Compound & Space group & System & Functional & Result & measured \\
\hline
LaSc2Ga2 & I4/mmm & Ta substituting for Sc, 1 in 10 & optB88-vdW & density of states within about 0.4 eV of the Fermi level 1.018 states/eV per atom & - \\
MgBaF$_4$ & Cmcm & (010) facet, 14.4 Å thin film & HSE06 & calculated smallest direct gap 8.702 eV & bulk MgBaF4 (Cmc21): optical gap = 9.5 eV (absorption onset from transmission and excitation spectra) \\